First-principles data

AgBiSe₂ (silver bismuth selenide) (P2₁/m) / r²SCAN+rVV10 / mean atomic volume: 26.6 Å³/atom [experimental value: AgBiSe2 (R-3m): volume = 24.77 Å³/atom (diffraction)]
wurtzite gallium phosphide (P6₃mc) / r²SCAN / magnetic moment per atom: 0.00 μB per atom
BaPbO₂ (Pmn2₁) / rev-vdW-DF2 / mean atomic volume: 19.7 Å³/atom
K₃NaCaAs₂ (P-4m2) / r²SCAN / ΔEf: -0.51 eV atom⁻¹
anti-Ruddlesden–Popper Ba₄As₂O / r²SCAN+rVV10 / density: 5.23 g/cm³ / energy relative to competing phases: -26 meV/atom / atomization energy per atom: 4.36 eV atom⁻¹
ScMn₂H₄ (I4₁/a) / r²SCAN / ΔEf: -0.28 eV atom⁻¹
TaCo4P2 (P42/mnm) / r²SCAN / magnetic moment per atom: 0.65 μB per atom
CuTaMoS₄ (Pmma) / PBE / density: 6.58 g/cm³ / energy relative to competing phases: 68 meV/atom / atomization energy per atom: 5.11 eV atom⁻¹
ZrI2 (C2/m) / r²SCAN+D3 / density: 5.73 g/cm³ / energy relative to competing phases: 20 meV/atom
Mg3Se5I4 (C2) / HSE06+D3 / computed direct band gap: 2.38 eV / density: 4.36 g/cm³ / energy relative to competing phases: 80 meV/atom
SrIr₂B₂ (I4/mmm) / PBE / mean atomic volume: 16.5 Å³/atom [experimental value: SrIr2B2 (Fddd): volume = 15.19 Å³/atom (diffraction)]
Cd₃Ni₄O₈ (R-3m) / r²SCAN / density: 6.94 g/cm³ / energy relative to competing phases: 66 meV/atom / atomization energy per atom: 4.09 eV atom⁻¹
Hf(SeO₃)₂ (hafnium selenite) (C2/m), orbitals: Hf O Se / r²SCAN+rVV10 / E_exf per unit area: 16.4 meV Å⁻² / proportion of hafnium s states at the top of the valence band of a free-standing single layer: 0.0 % / Hf-d weight at the VBM (freestanding layer): 0.0 % / proportion of oxygen s states at the top of the valence band of a free-standing single layer: 0.0 % / relative O-p weight at the valence band edge of the isolated layer: 75 % / proportion of selenium s states at the top of the valence band of a free-standing single layer: 10 %
Sc₂Fe (P-1) / r²SCAN / ΔEf: 0.03 eV atom⁻¹
BaEuO₂ (Fd-3m) / PBE / largest atom-resolved magnetic moment: 6.52 μ_B / saturation magnetization: 1.08 T / spin polarization ratio at the Fermi energy (absolute value): 87 % / E(lowest non-FM order) − E(FM): 13 meV per magnetic atom
CsKGe₂I₆ (R3) / r²SCAN+rVV10 / ΔEf: -0.87 eV atom⁻¹
K₂OsO₂Br₄ (I4/mmm) / PBE / mean atomic volume: 29.4 Å³/atom
Na₂Ag(CN)₃ (Cm) / r²SCAN / magnetic moment per atom: 0.00 μB per atom
Tl₂BO₄F (P-3m1) / r²SCAN+rVV10 / computed E_gap: 0.40 eV
LaSbAs (C2/m) / r²SCAN+rVV10 / ΔEf: -1.18 eV atom⁻¹
KBF₄ (potassium tetrafluoroborate) (P-3m1) / r²SCAN+rVV10 / mean atomic volume: 15.7 Å³/atom [experimental value: KBF4 (Pnma): volume = 11.61 Å³/atom (diffraction)]
Li5Mn4O10 (P1) / r²SCAN+U / density: 4.10 g/cm³ / energy relative to competing phases: 25 meV/atom
TaMnFe₄Ge₂ (R-3m) / PBE / ΔEf: -0.17 eV atom⁻¹
ThXeO4F4 (F-43m) / r²SCAN+rVV10 / mean atomic volume: 31.0 Å³/atom
RbAuCl4 (I4/mcm) / HSE06 / computed E_gap: 2.89 eV [experimental value: RbAuCl4 (layered ABX4 type, monoclinic, C2/c): optical gap = 2.37 eV (powder absorption spectroscopy)]
Co2FeS4 (Fd-3m) / PBE / magnetic moment per atom: 0.00 μB per atom
KPd₃O₅ (Cm) / HSE06+D3 / computed direct band gap: 1.60 eV / density: 4.95 g/cm³ / energy relative to competing phases: 203 meV/atom
PbBiVO₅ (C2/m) / r²SCAN / ΔEf: -1.94 eV atom⁻¹
Cd₃Te₂Cl₂ (I2₁3) / r²SCAN+D4 / density: 5.43 g/cm³ / energy relative to competing phases: 79 meV/atom
CrRuO₄ (I4₁md) / r²SCAN / density: 5.92 g/cm³ / atomization energy per atom: 5.21 eV atom⁻¹ / total DOS at the Fermi energy: 0.235 per eV per atom
Cs₃Au₃SbAs (R3m) / r²SCAN / ΔEf: -0.60 eV atom⁻¹
TaP₂ (tantalum diphosphide) (Cmc2₁) / r²SCAN / ΔEf: -0.66 eV atom⁻¹